NiB (Cmcm)
functional: PET-OMat-S (machine-learned potential)
atomic volume: 8.0 Å³/atom
experimental value: volume = 8.02 Å³/atom (diffraction)

Hg4TeS3 (P-43m)
functional: Stillinger-Weber (force field)
aggregate shear-wave velocity VS: 1.623 km/s
Debye temperature from elastic constants: 180.9 K

HfSn2N4 (P2_1/m)
functional: r²SCAN
remark: doubtful
direction-averaged hole mass mh (harmonic mean): 1.672 mₑ

Zn2Cd2Se3Te (P3m1), neutral Zn vacancy (V_Zn) (next to 1 Se and 3 Te), supercell size: 32 atoms, reference: pure elements
functional: MACE-MPA-0 (machine-learned potential)
defect formation energy: 2.05 eV

GaAl2As3 (P3m1), (11-20)-oriented surface, 10.0-Å-thick slab
functional: GGA-PBEsol
⟨dNN⟩: 2.438 Å
extent of the slab's atomic coordinates along the surface normal: 8.482 Å
minimum atomic pair distance r_min: 2.418 Å

TaNb2V2N5 (P3m1), Cr replacing vanadium (Cr_V) (site 2 of 2), 16.7% Cr-doped
functional: GGA-PBEsol
remark: doubtful
cell length a: 2.857 Å
unit-cell parameter c: 13.81 Å
average bond length at the dopant site (6 nearest neighbors): 2.088 Å
atomic volume change ΔΩ/Ω0: -0.335 %

BiSi2TaO8 (I-4m2), (100)-oriented surface, 10.3-Å-thick slab
functional: GGA-PBE
valence band maximum below the vacuum level: 6.60 eV

RhNiAs (P4/nmm), (100)-oriented surface, 5.3-Å-thick slab
functional: r²SCAN
remark: doubtful
N(E) within ~0.2 eV of EF: 0.594 states/eV per atom

bcc W, (111)-oriented surface, 10.9-Å-thick slab
functional: GGA-PBEsol
surface energy per unit area: 3.85 J m-2
experimental value: W (Im-3m): mean surface energy = 2.9 J/m² (crystal-vapor)

Cs2FI (R-3m), (11-20)-oriented surface, 9.6-Å-thick slab
functional: HSE06@PBE
theoretical bandgap energy: 4.34 eV

B2 RuAl (Pm-3m), neutral Ru-on-Al antisite, 32-atom cell, Al-rich
functional: GGA-PBE
defect formation energy: 3.67 eV

KSbSe2 (P2/c), (001)-oriented surface, 18.8-Å-thick slab
functional: SCAN
valence band maximum below the vacuum level: 5.09 eV